DFT results

* thortveitite-type Sc2Ge2O7 [C2/m], -0.75% biaxial strain in the (100) plane: DFT (r2SCAN) (remark: without LO-TO splitting) highest Γ-point phonon frequency 1035 1/cm
* rhombohedral V2O3, +2.4% uniaxial strain along [0001], other dimensions held: hybrid DFT (HSE06) (remark: doubtful) calculated band-gap energy 1.1 eV [lab value: unstrained V2O3 (C2/c): band gap = 0.6 eV (at an unstated temperature)]
* BeCd2ZnS4 (beryllium cadmium zinc sulfide) [R3m], -1.2% uniaxial strain along [11-20]: DFT (r2SCAN) strain energy per atom 0.584 meV atom⁻¹, longitudinal stress in uniaxial tension (+) or compression (−) -0.750 GPa
* Pb2AlNbO6 (lead aluminum niobium oxide) [P4/mmm]: BEEF-vdW E_form -2.2 eV atom⁻¹
* NbPt2Al3 intermetallic [P4/mmm]: r²SCAN+SOC mean atomic volume 15 Å³ per atom
* PdTeSe [P3m1]: hybrid DFT (HSE06) density of states within about 0.4 eV of the Fermi energy 0.335 states/eV per atom
* PtPd intermetallic [I4_1/amd]: PET-MAD-S 1.6 (machine-learned potential) ΔE relative to the CuPt-type structure 19.94 meV atom⁻¹
* Ca2AlO4 (calcium aluminum oxide) [I4/mmm]: DFT-PBEsol density of states within about 0.2 eV of the Fermi energy 0.912 states/eV per atom, G_VRH 64.96 GPa, VRH Young's modulus 168.7 GPa, c11 238.2 GPa, c12 53.94 GPa, c13 108.4 GPa
* Ba2AuAlO4 [P4/mmm]: hybrid DFT (HSE06) strong-absorption onset (α = 10 μm⁻¹) 3.973 eV, power reflection coefficient at 589 nm 14.02 %, index of refraction n for 589 nm light 2.197, imaginary part of the refractive index at 589 nm 0.000, index of refraction n for 193 nm light 1.970, imaginary part of the refractive index at 193 nm 0.586
* SrRh2B2N [I4/mmm]: optB88-vdW E_form -0.8 eV atom⁻¹
* RuCoNiAl3 intermetallic [P4mm], -1% biaxial strain in the (110) plane: MACE-MPA-0 (machine-learned potential) lowest zone-center optical phonon frequency (negative if imaginary) 123.6 1/cm
* Li3PTeSe3 [Cm]: DD-PBE0 calculated E_g^dir 2.958 eV